Computed values

When Ga4In3P6As (R3m, No. 160) ((0001)-plane biaxial strain: +3%, cell clamped out of plane) is calculated with hybrid DFT (HSE06), the mean nearest-neighbour (NN) spacing is 2.452 Å, the smallest first-neighbour distance of arsenic is 2.522 Å and the distance from As to its farthest first-shell neighbor is 2.665 Å.

We ran r2SCAN+D3(BJ) on CdNaCsS2 (I-4m2, No. 119) and found that its effective mass of electrons is 0.28 m₀.

When RbBrF2 (P63/mmc) (+2% biaxial strain in the (0001) plane, other dimensions held) is calculated with DFT (LDA), the energy relative to the unstrained structure is 2.743 meV atom⁻¹ and the ⟨σ_∥⟩ (tension positive) is 0.851 GPa.

When TaNbAsP (Cm) is calculated with r2SCAN+rVV10, the V/N is 16.5 A^3/atom.

We ran MS-PBEl on NdHI2 (P6_3/mmc, No. 194) (applied [11-20]–[0001] shear of +1.5%) (remark: doubtful: the cells may be in different spin or electronic states, so their differences needn't come from the stated change) and found that its computed energy band gap is 1.51 eV.

We ran DFT (PBEsol) on wurtzite CdS (P63mc) (+0.5% biaxial strain in the (11-20) plane) and found that its V/N is 24.9 A^3/atom. In the lab, unstrained CdS (P63mc) shows a volume of 25.12 Å³/atom (diffraction).

We ran DFT (PBEsol) on NbAl2LiO6 (R3, No. 146) and found that its bulk modulus K is 165 GPa.

We ran r2SCAN+rVV10 on AgMnInTe3 (P1) (-1.5% biaxial strain in the (100) plane) and found that its maximum local spin moment is 4.444 μ_B.

When AcF2I (P-3m1, No. 164) (uniaxial strain ∥ [1-100]: -1.6%) is calculated with HSE06+D3(BJ) (remark: without LO-TO splitting), the highest optical phonon frequency at Γ is 346 cm-1.

We ran PBEsol+SOC on manganese orthovanadate (P-1, No. 2) and found that its maximum local spin moment is 4.339 μ_B and its maximum absolute m_orb over all atomic sites is 0.003 μ_B. Experiment gives Mn3V2O8 (Cmce) an ordered moment of 3.9 μB (for Mn, 3.04 K, neutron powder diffraction).

When GaZn2AgS4 (I-42m, No. 121) is calculated with DFT (PBEsol), the bulk modulus K is 76 GPa.

We ran r2SCAN+rVV10+SOC on Mg2Ni4AsP3 (Amm2) and found that its electronic DOS in a window of about ±0.2 eV centered on the Fermi energy is 0.420 states/eV per atom.